DFT results

At the GGA-PBEsol level, ZnO (F-43m) (+4.5% biaxial strain in the (111) plane) shows a cell volume per atom of 12 Å3/atom. In experiments on unstrained ZnO (P63mc), the volume is 11.90 Å³/atom (298 K, diffraction).
According to MACE-MPA-0 (machine-learned potential), alpha-aluminum trihydride (biaxial ε_∥ = +1%, (10-10) plane) has a cell volume per atom of 9 Å3/atom. Measurements on unstrained AlH3 (Pnnm) find a volume of 9.52 Å³/atom (293 K, diffraction).
According to WC, β-cristobalite silicon(IV) oxide (I-42d) (-1% axial strain in the [001] direction) has an electron band mass of 0.56 mₑ. Experimentally, SiO2 (amorphous) has an electron mass of 0.5 m_e (film, tunnelling effective mass, thermally grown thin oxide, Fowler-Nordheim tunnelling).
At the GGA-PBEsol level, AsIn3P2 (P3m1) (remark: doubtful: the gap is so narrow that the bands may be crossed or inverted) shows a calculated minimum vertical band gap of 0.140 eV.
According to GGA-PBE, AlCuTi2 (P4/mmm) (remark: doubtful: it includes the strain energy of another functional's geometry) has an E_f of -0.2 eV/atom.
According to PET-OMAD-S (machine-learned potential), defect chalcopyrite cadmium gallium sulfide has a bulk modulus of 40 GPa.
At the r²SCAN level, Au4BiPb (F-43m) shows a D_calc of 15.36 g cm⁻³, a mean distance to the closest neighbouring atom of 3.007 Å, a unit-cell edge length a of 8.044 Å, an average bond length from Pb to its 16 closest atoms of 3.372 Å and an average bond length from Bi to its 16 closest atoms of 3.372 Å.
At the GGA-PBE level, MgO (Fm-3m) (-0.8% uniaxial strain along [001]) shows an electron band mass of 0.35 mₑ.